When TiCd [P4/nmm, no. 129] is calculated with DFT (PBE), the formation enthalpy is -0.06 eV atom⁻¹.
We ran DFT (PBE) on TiNbSi₂ [Pmmm, no. 47] (-1.5% uniaxial deformation along [010]) and found that its density of electronic states g(E) within roughly 0.2 eV on either side of the Fermi level is 0.579 states/eV per atom, its mean carrier speed at the Fermi energy is 4.629 10⁵ m/s, its E_strain is 1.761 meV per atom and its axial stress under uniaxial loading (tensile positive) is -2.317 GPa.
Experimentally, Cd0.5Zn0.5S0.5Se0.5 (wurtzite, P63mc) has a band gap of 2.45 eV (film, 300 K, optical transmission). When CdZnSSe [P3m1, no. 156] is calculated with DFT-LDA, the theoretical minimum direct band gap is 0.594 eV.
We ran PBE+D3(BJ) on CuGaBr₄ [C2/m, no. 12] and found that its lattice parameter a is 12.48 Å, its lattice parameter b is 3.759 Å, its c lattice constant is 6.477 Å, its density is 5.046 g/cm^3, its average nearest-neighbor distance is 2.561 Å and its interaxial angle β in the conventional cell is 101.3 °.
When Ge₇Si₅ [Cm, no. 8] (+4.5% [001]/[010] shear strain) is calculated with GFN1-xTB (tight binding), the E_strain is 5.140 meV per atom and the shear stress is 1.561 GPa.
We ran DFT (PBEsol) on monoclinic nickel diphosphide (+0.8% biaxial strain parallel to (100)) (remark: doubtful: the k-points may have missed a band edge, or a crossing of bands) and found that its direction-averaged hole mass mh (harmonic mean) is 0.273 mₑ.
When CaF2-type nickel disilicide is calculated with optB86b-vdW, the density of electronic states g(E) within roughly 0.2 eV on either side of the Fermi level is 0.300 states/eV per atom, the mean carrier speed at the Fermi energy is 6.872 10⁵ m/s, the Voigt–Reuss–Hill shear modulus is 46.95 GPa, the polycrystalline Young's modulus (Hill) is 127.2 GPa, the C11 is 182.0 GPa and the C12 is 127.8 GPa.
We ran DFT (PBEsol) on Ca₅Ga₂As₆ [Pbam, no. 55] (-1.2% biaxial strain parallel to (100)) and found that its E_strain is 2.929 meV per atom and its mean in-plane stress σ∥ (positive = tensile) is -1.614 GPa.